Simulation summary

Crystal, Symmetry, Case, Theory, Remark, Result, observed
Hg3ZnS3Se, P3m1, on the lattice of Cd3ZnS3Se, M06-SX, -, calculated bandgap 0.69 eV, -
M'-type yttrium orthotantalate, -, "(010) in-plane biaxial strain of -1.5%, no out-of-plane cell relaxation", HSE, -, calculated bandgap 5.70 eV, "unstrained YTaO4 (P2/c): band gap 5.1 eV (powder, absorption edge and luminescence excitation)"
Sr4PBiO, I4mm, -, GGA-PBEsol, doubtful, static dielectric constant ε_0 25.6, -
Si2Te, Cmcm, at a pressure of 4 GPa, SCAN+rVV10, -, density of states within about 0.2 eV of the Fermi energy 0.161 states/eV per atom, -
Cs3Au2I, Immm, -3% axial strain along [001] at fixed cross-section, PET-OMat-S (machine-learned potential), -, lowest zone-center optical phonon frequency (negative if imaginary) 25.51 cm⁻¹, -
Ni4BP, P4/mmm, -, SevenNet-l3i5 (machine-learned potential), -, lowest zone-center optical phonon frequency (negative if imaginary) 124.0 cm⁻¹, -
Lu2SbTe, P4/mmm, -, WC, -, ΔE_f -1.13 eV atom⁻¹, -
Cu2Ga2Se3Te, C2, -, HSE, -, atomic volume 23.5 Å³ per atom, -
Ti2PtNiGe2, R3m, +2% [0001] uniaxial strain, GGA-PBEsol, -, calculated bandgap 0.73 eV, -
Cu2CdGeSe4, I-42m, on the lattice of Cu2CdSnSe4, HSE, -, calculated bandgap 0.70 eV, "unstrained Cu2CdGeSe4 (α, stannite type, I-42m): band gap 1.2 eV"
CdPb2S3, Immm, +1.6% isotropic strain within the (001) plane, DD-RSH-CAM, -, calculated bandgap 1.12 eV, -
Be4IrAl, F-43m, -, r²SCAN, -, electron effective mass 0.20 mₑ, -